First-principles data

sX-LDA gives TaZr₃ (#25) a density of states N(E) averaged over approximately EF ± 0.2 eV of 0.964 states/eV per atom and a Fermi velocity averaged over the Fermi surface of 4.051 10⁵ m/s.

HSE06 gives RhB₂ (#59) a density of states N(E) averaged over approximately EF ± 0.2 eV of 0.318 states/eV per atom.

revTPSS predicts that BaSi₂ (#191) (+0.5% uniaxial strain parallel to [11-20]) has a density of states N(E) averaged over approximately EF ± 0.2 eV of 0.569 states/eV per atom, a Fermi velocity averaged over the Fermi surface of 5.672 10⁵ m/s, a strain energy per atom of 0.045 meV per atom and a σ_uniaxial (tensile > 0) of 0.087 GPa.

LDA predicts that Mn₅Fe (#189) (shear strain of +2.25% between the [11-20] and [1-100] directions) has a density of states N(E) averaged over approximately EF ± 0.2 eV of 1.244 states/eV per atom.

PBEsol gives Ba₂IrBiO₆ (#2) a density of states N(E) averaged over approximately EF ± 0.2 eV of 0.459 states/eV per atom, a spin polarisation in the vicinity of the Fermi level of -71.88 % and a maximum spin magnetic moment on a single atom of 0.913 μ_B.

PBEsol predicts that TaCuAl (#129) has a density of states N(E) averaged over approximately EF ± 0.2 eV of 0.520 states/eV per atom, a G_VRH of 43.26 GPa, a VRH-averaged elastic modulus E of 118.0 GPa, a C11 of 164.4 GPa, a C12 of 136.6 GPa and a C13 of 114.7 GPa.

rMS-RPBEl gives ZrAgCuSn (#216) a density of states N(E) averaged over approximately EF ± 0.2 eV of 0.446 states/eV per atom and a Fermi velocity averaged over the Fermi surface of 4.598 10⁵ m/s.

HSE06 predicts that NbNi₂ (#71) (+3.6% biaxial (001) strain at constant perpendicular cell length) has a density of states N(E) averaged over approximately EF ± 0.2 eV of 0.497 states/eV per atom and a Fermi velocity averaged over the Fermi surface of 5.405 10⁵ m/s.

r2SCAN+SOC gives Hf₂Ti₂C₃ (#139) a density of states N(E) averaged over approximately EF ± 0.2 eV of 0.438 states/eV per atom.

WC predicts that RhPdCuAl (F-43m) has a density of states N(E) averaged over approximately EF ± 0.2 eV of 0.282 states/eV per atom and a Fermi velocity averaged over the Fermi surface of 6.221 10⁵ m/s.

r2SCAN predicts that Sr2Cr3As2O2 (I-4m2) (-2% biaxial strain in the (001) plane) has a density of states N(E) averaged over approximately EF ± 0.2 eV of 0.364 states/eV per atom, a spin polarisation in the vicinity of the Fermi level of 24.63 %, a maximum spin magnetic moment on a single atom of 3.251 μ_B, a strain energy per atom of 8.699 meV per atom and a ⟨σ∥⟩ (tension positive) of -4.039 GPa. As measured, unstrained Sr2Cr3As2O2 (I4/mmm) has an ordered moment of 3.1 μB (for Cr, 4 K, neutron powder diffraction).

revTPSS predicts that Sc4Zn3Ga (R-3m) has a density of states N(E) averaged over approximately EF ± 0.2 eV of 0.807 states/eV per atom.

HISS predicts that Ti₃S₂Te₄ (#156) (2 GPa) has a density of states N(E) averaged over approximately EF ± 0.2 eV of 0.202 states/eV per atom.

vdW-DF-cx gives Rh₂Ir (#71) a density of states N(E) averaged over approximately EF ± 0.2 eV of 1.105 states/eV per atom and a Fermi velocity averaged over the Fermi surface of 4.950 10⁵ m/s.

HSE06 predicts that Sn₅GeSi₃C (#8) has a density of states N(E) averaged over approximately EF ± 0.2 eV of 0.027 states/eV per atom.

LDA predicts that Au2TiAl (Fm-3m) has a density of states N(E) averaged over approximately EF ± 0.2 eV of 0.592 states/eV per atom and a Fermi velocity averaged over the Fermi surface of 4.248 10⁵ m/s.

r2SCAN predicts that VIr2Zn (P4/mmm) (+1% biaxial strain in the (001) plane) has a density of states N(E) averaged over approximately EF ± 0.2 eV of 0.734 states/eV per atom, a Fermi velocity averaged over the Fermi surface of 4.872 10⁵ m/s, a strain energy per atom of 2.387 meV per atom and a ⟨σ∥⟩ (tension positive) of 2.985 GPa.

HISS gives TiMo₇ (#123) ((001) biaxial strain, ε = -3%) (remark: doubtful: the k-mesh, or the interpolation on it, may be too coarse) a density of states N(E) averaged over approximately EF ± 0.2 eV of 0.455 states/eV per atom.

PBEsol predicts that Bi2O2Te (I4/mmm) (+0.8% biaxial strain in the (110) plane) has a density of states N(E) averaged over approximately EF ± 0.2 eV of 0.062 states/eV per atom, a strain energy per atom of 1.204 meV per atom and a ⟨σ∥⟩ (tension positive) of 1.177 GPa.

AM05 gives Cu3Au-type PtCu₃ a density of states N(E) averaged over approximately EF ± 0.2 eV of 0.457 states/eV per atom and a Fermi velocity averaged over the Fermi surface of 5.876 10⁵ m/s.

LDA gives Hg₂Mn₃S₂Te₃ (#160) (remark: not the ground state) a density of states N(E) averaged over approximately EF ± 0.2 eV of 0.111 states/eV per atom, a spin polarisation in the vicinity of the Fermi level of 2.92 % and a maximum spin magnetic moment on a single atom of 4.837 μ_B.

r2SCAN+D3(BJ) gives SrLaGa4 (I-4m2) (on the lattice of SrLaSi4) a density of states N(E) averaged over approximately EF ± 0.2 eV of 0.683 states/eV per atom.

HSE06 gives MnNi₅ (#65) a density of states N(E) averaged over approximately EF ± 0.2 eV of 0.291 states/eV per atom, a spin polarisation in the vicinity of the Fermi level of -24.82 %, a G_VRH of 71.42 GPa, a VRH-averaged elastic modulus E of 182.9 GPa, a maximum spin magnetic moment on a single atom of 4.001 μ_B and an isotropic Poisson ratio (VRH) of 0.280.

r2SCAN predicts that NbSnS₂Se₂ (#164) ((0001) biaxial strain, ε = -1.2%) has a density of states N(E) averaged over approximately EF ± 0.2 eV of 0.342 states/eV per atom.

PBEsol+SOC gives ZrPtZn (P-62m) a density of states N(E) averaged over approximately EF ± 0.2 eV of 0.585 states/eV per atom.

AM05 gives Ga3SbN3As (P3m1) a density of states N(E) averaged over approximately EF ± 0.2 eV of 0.231 states/eV per atom.

r2SCAN predicts that Fr2AuCl5 (P4/mmm) (on the lattice of Fr2CuCl5) has a density of states N(E) averaged over approximately EF ± 0.2 eV of 0.473 states/eV per atom.

HSE06 gives Rh₂GaB₂ (#139) a density of states N(E) averaged over approximately EF ± 0.2 eV of 0.240 states/eV per atom.

LAK predicts that NiAu2Zn (P4/mmm) has a density of states N(E) averaged over approximately EF ± 0.2 eV of 0.272 states/eV per atom and a Fermi velocity averaged over the Fermi surface of 5.870 10⁵ m/s.

HSE06 predicts that Ba₄As (#221) has a density of states N(E) averaged over approximately EF ± 0.2 eV of 0.973 states/eV per atom, a G_VRH of 10.05 GPa, a VRH-averaged elastic modulus E of 25.13 GPa, a C11 of 35.83 GPa, a C12 of 7.19 GPa and a C44 of 7.91 GPa.

HSE06+D3(BJ) gives Zr3TiP2Te4 (Pm) (on the lattice of Zr3TiP2Se4) a density of states N(E) averaged over approximately EF ± 0.2 eV of 0.346 states/eV per atom.

PBEsol predicts that Ba₄SnP (#123) (in the Sr₄SnP lattice) has a density of states N(E) averaged over approximately EF ± 0.2 eV of 0.704 states/eV per atom, a ħω_p (directional average) of 2.258 eV, a basal-plane Drude plasma energy ħω_p of 2.217 eV, a ħω_p,c of 2.336 eV, a ρ0λ averaged over transport directions of 29.25 10⁻¹⁶ Ω m² and a basal-plane ρλ of 29.21 10⁻¹⁶ Ω m².